Crystal  Space group  System  Theory  Remark  Result  measured
TiAu3  No. 139  -  PBEsol  -  density of states within about 0.2 eV of the Fermi level 0.774 states/eV per atom; mean Fermi velocity 3.418 10⁵ m/s; Drude plasma energy (mean over directions) 4.153 eV; Drude plasma energy (in the basal plane) 4.399 eV; Drude plasma energy (along c) 3.611 eV; resistivity times mean free path, ρλ (mean over directions) 11.04 10⁻¹⁶ Ω m²  -
Ba2AlSi3  No. 44  -  optB88-vdW  -  density of states within about 0.2 eV of the Fermi level 0.471 states/eV per atom  -
Rh2Zr3Cd  No. 69  on the lattice of Rh2CdIn3  HSE06  -  density of states within about 0.2 eV of the Fermi level 0.692 states/eV per atom  -
Ti  P6/mmm  -0.75% uniaxial strain along [0001]  HSEsol  -  density of states within about 0.2 eV of the Fermi level 0.427 states/eV per atom; mean Fermi velocity 2.171 10⁵ m/s; energy relative to the unstrained cell 0.683 meV/atom; uniaxial stress, positive in tension -2.283 GPa  -
L12 Fe3Ga  -  -1% biaxial strain in the (001) plane  r²SCAN+SOC  -  density of states within about 0.2 eV of the Fermi level 0.392 states/eV per atom; largest spin moment on one atom 2.553 μB; largest orbital moment on one atom, in size 0.045 μB  unstrained Fe3Ga (Fm-3m): ordered moment 1.7 μB (for Fe)
Ti4PAsBiSb  No. 10  +1.5% biaxial strain in the (001) plane  PBEsol  -  density of states within about 0.2 eV of the Fermi level 0.630 states/eV per atom; energy relative to the unstrained cell 3.863 meV/atom; mean in-plane stress, positive in tension 2.217 GPa  -
Ba2Rh2Zn  No. 166  -  HSE06  doubtful  density of states within about 0.2 eV of the Fermi level 0.441 states/eV per atom  -
Ti2Si  No. 140  -  MS1  -  density of states within about 0.2 eV of the Fermi level 0.461 states/eV per atom; energy relative to the P-62m structure 1.23 meV/atom  -
Au3O  No. 162  -  PBEsol  -  density of states within about 0.2 eV of the Fermi level 0.266 states/eV per atom  -
NiAs-type AlP  No. 194  at 2 GPa  r2SCAN  -  density of states within about 0.2 eV of the Fermi level 0.120 states/eV per atom  -
3R-TaSe2  No. 160  +1.5% shear strain between [1-100] and [11-20]  r²SCAN+D3(BJ)  -  density of states within about 0.2 eV of the Fermi level 0.762 states/eV per atom; mean Fermi velocity 2.743 10⁵ m/s; energy relative to the unstrained cell 0.919 meV/atom; shear stress 0.874 GPa  -
Ti2Ir  No. 140  on the lattice of Zr2Ir  GAM  -  density of states within about 0.2 eV of the Fermi level 2.111 states/eV per atom  -